Calculated properties

With r²SCAN+rVV10, we obtain for S4Te2Zr3 (P-3m1) (biaxially strained by +1% in the (0001) plane, cell otherwise fixed) (remark: without LO-TO splitting) an ω_max(Γ) of 315 cm^-1. Calculations on silver zinc lead telluride (Ag2ZnPbTe4) (I-42m) with SevenNet-l3i5 (machine-learned potential) yield a lowest optical phonon frequency at Γ (imaginary shown as negative) of 19.96 cm^-1. Calculations on sodium lithium bismuth bromide (NaLi2BiBr6) (R-3) with r²SCAN+D3(BJ)-ATM (remark: without LO-TO splitting) yield an ω_max(Γ) of 258 cm^-1. Calculations on the Hf-Nb-Mo compound HfNbMo (Imma) with DFT (r2SCAN) yield a density of 10.81 g/cm3, an average distance from each atom to its closest neighbor of 2.845 Å, an a of 5.349 Å, a b-axis length of 5.527 Å, a cell length c of 7.635 Å and a mean distance d_avg of the 16 nearest atoms from the Hf site of 3.216 Å. With SevenNet-0 (machine-learned potential), we obtain for Cu2CdPbSTe3 (Cm) a volume of 30.1 Å^3/atom. Calculations on AgCNS (R3m) (+1% strain applied along the [1-100] axis) with MACE-MPA-0 (machine-learned potential) yield a ΔE vs. the undeformed cell of -0.647 meV atom⁻¹ and a uniaxial tensile stress (negative in compression) of -0.118 GPa. With DFT (r2SCAN), we obtain for MnGaGe (P4/nmm) (-3.6% biaxial strain in the (100) plane) a net magnetization of 0.93 Bohr magnetons per atom. Measurements on unstrained MnGaGe (P4/nmm) find a saturation moment per atom of 0.5533 μB (4.2 K, saturation magnetization). With DFT (r2SCAN), we obtain for the Rh-Zn-In compound Rh2ZnIn (P4/mmm) (+2% biaxial strain parallel to (110)) a D(E) averaged from about 0.2 eV below to about 0.2 eV above EF of 0.325 states/eV per atom, a ⟨vF⟩ of 6.201 10⁵ m/s, a ΔE vs. the undeformed cell of 11.33 meV atom⁻¹ and an average in-plane stress (tensile positive) of 5.812 GPa. Calculations on chalcopyrite CuGaSe2 (external pressure of 0.5 GPa) with DFT (LDA) yield a calculated band-gap energy of 0.18 eV. In experiments on CuGaSe2 (chalcopyrite, I-42d) at ambient pressure, the band gap is 1.68 eV (300 K). With MACE-MPA-0+D3(BJ) (machine-learned potential), we obtain for O11SbScTi4 (Cm) a volume of 12.1 Å^3/atom. Calculations on ordered Sc0.25Al0.75N (P3m1) (+0.5% biaxial strain parallel to (0001)) with r²SCAN+rVV10 yield a ΔE vs. the undeformed cell of 0.614 meV atom⁻¹ and an average in-plane stress (tensile positive) of 1.790 GPa. With GW (G0W0 from HSE06), we obtain for magnesium aluminum titanium oxide (MgAl2TiO6) (R3) (-3.6% strain applied along the [0001] axis) a calculated minimum direct band gap of 6.235 eV. Calculations on the Y-Hg-Ga compound Y3Hg2Ga (P4/mmm) with PET-OMat-S (machine-learned potential) yield a Hill shear modulus of 27.62 GPa, a Hill-averaged Young's modulus of 72.25 GPa, an elastic tensor component C11 of 84.32 GPa, an elastic tensor component C12 of 49.76 GPa, an elastic tensor component C13 of 53.65 GPa and an elastic tensor component C33 of 81.67 GPa. Calculations on the Li-Tl compound Li3Tl (Fm-3m) with SCAN yield a volume of 17.8 Å^3/atom. Experimentally, it has a volume of 18.55 Å³/atom (diffraction). Calculations on magnesium cadmium zinc oxide (MgCdZnO3) (P63mc) with DFT-PBEsol yield a CBM effective mass of 0.15 m_0. Calculations on sodium indium oxide (NaInO2) (I-42d) with r²SCAN+D3(BJ) (remark: doubtful: it relaxed to a cell whose proportions differ from the given one's by over 8%) yield an enthalpy of formation of -1.74 eV per atom.